Computed values

We ran CHGNet 0.3.0 (machine-learned potential) on hexagonal SiGe (P-6m2, No. 187) ((10-10) biaxial strain, ε = +0.8%) and found that its cell volume per atom is 22.2 Å³ per atom. We ran LAK on orthorhombic Co3Ir (Pmm2, No. 25) and found that its N(E) within ~0.2 eV of E_F is 0.670 states/eV per atom, its spin polarization around the Fermi energy is -51.36 % and its largest atomic spin magnetic moment is 2.019 μB. When monoclinic Ga4S3Se3 (P2/m, No. 10) is calculated with PBEsol+D3(BJ), the calculated band gap is 0.00 eV. When rhombohedral Li2AuZnCd4 (R3m, No. 160) is calculated with PET-OMAD-S (machine-learned potential), the E_form is -0.21 eV per atom. When cubic LiSbTe2 (Fd-3m, No. 227) is calculated with DFT-PBEsol, the cell volume per atom is 27.3 Å³ per atom. When SiSeBr2 (C2/m) is calculated with DFT-PBE, the N(E) within ~0.2 eV of E_F is 0.252 states/eV per atom. When trigonal Ba2CaTi3O9 (P-3m1, No. 164) is calculated with rigid-ion Morse (force field), the cell volume per atom is 12.4 Å³ per atom. We ran DFT-PBE on hexagonal Y5Ni19B6 (P6/mmm, No. 191) and found that its magnetization M is 0.00 μ_B/atom. We ran DFT-r2SCAN on CoPt2Si6 (Immm) (at 2.5 GPa) and found that its cell volume per atom is 14.5 Å³ per atom. We ran GW (G0W0 from PBE) on orthorhombic BaTiO3 and found that its calculated E_g (direct) is 4.584 eV. Measurements on BaTiO3 (tetragonal, P4mm) find a smallest direct gap of 3.13 eV (single crystal, 298 K, from k^2 extrapolation, optical absorption edge). We ran DFT-PBE on monoclinic HfZrNb2O8 (Pm, No. 6) and found that its N(E) within ~0.4 eV of E_F is 0.400 states/eV per atom. When cubic NiSe2 (Pa-3, No. 205) is calculated with DFT (LDA), the cell volume per atom is 16.1 Å³ per atom. In the lab, it shows a volume of 17.67 Å³/atom (diffraction).